Calculated properties

PET-OMat-S (machine-learned potential) run on NiSb2O6 (space group P42/mnm) finished: lowest optical phonon frequency at Γ (imaginary shown as negative) = 70.98 cm-1
PBE0 run on weberite-type Gd3TaO7 (space group #20), F_O defect (site 3 of 5), 1-in-28 replacement (remark: doubtful: the run may have ended in a false, metastable or unconverged electronic or spin state) finished: total magnetization of the cell = 83 μ_B
MACE-MPA-0 (machine-learned potential) run on TiRhCo4 (space group #216), Zr_Ti defect, 1-in-4 replacement finished: ΔE_sub = -0.23 eV
TM run on HfMnPd6 (space group #123) finished: near-Fermi-level density of states (DOS, window half-width ≈ 0.4 eV) = 0.707 states/eV per atom, spin polarization near EF = 7.40 %, largest on-site spin moment = 3.993 μ_B
r2SCAN run on CoPt2Cu4 (space group #71) finished: net magnetization = 0.30 μ_B/atom
r2SCAN run on Sr2HfPt4Ge3 (space group #21), Co_Pt defect (site 1 of 3), 1-in-12 replacement finished: near-Fermi-level density of states (DOS, window half-width ≈ 0.4 eV) = 0.502 states/eV per atom, spin polarization near EF = 2.03 %, total magnetization of the cell = 1.644 μ_B, largest on-site spin moment = 1.524 μ_B
PBEsol run on Sr4YSe5 (space group I4/m), neutral Se vacancy (next to 4 Sr and 2 Y), 30-atom cell finished: near-Fermi-level density of states (DOS, window half-width ≈ 0.4 eV) = 0.302 states/eV per atom
r2SCAN run on Heusler MnCo2Si (space group Fm-3m) finished: lattice parameter along the a axis = 5.585 angstrom; vs measured: a = 5.62 Å (diffraction)
PBEsol run on KNaSr2Br6 (space group #146) finished: average volume per atom = 35.5 Å^3/atom
optB88-vdW run on Ta2W2SSe7 (space group #156) finished: near-Fermi-level density of states (DOS, window half-width ≈ 0.4 eV) = 0.364 states/eV per atom
PBEsol run on MgZn3O4 (space group #65), Sn_Zn defect (site 2 of 2), 1-in-12 replacement finished: ΔE_sub = 2.33 eV
r2SCAN run on Hf2Co2Au(100) surface (space group #127), film 10.4 angstroms in thickness finished: average nearest-neighbour interatomic distance = 2.570 angstrom, film thickness measured between the outermost atomic centers = 8.926 angstrom, minimum interatomic distance = 2.472 angstrom